DFT results

1. h-BN-type MgO, initial structure: P63/mmc: DFT (LDA) V/N 10.7 Å3/atom [measured: MgO (Fm-3m): volume 9.31 Å³/atom (296 K, diffraction)]
2. Ge3Si5 in P3m1: DFT (PBE) V/N 21.7 Å3/atom
3. rhombohedral BaTiO3 in R3m: DFT (LDA) V/N 12.3 Å3/atom [measured: volume 12.83 Å³/atom (diffraction)]
4. K₂TaNbSe₆ in #25: MACE-MPA-0 (machine-learned potential) V/N 29.2 Å3/atom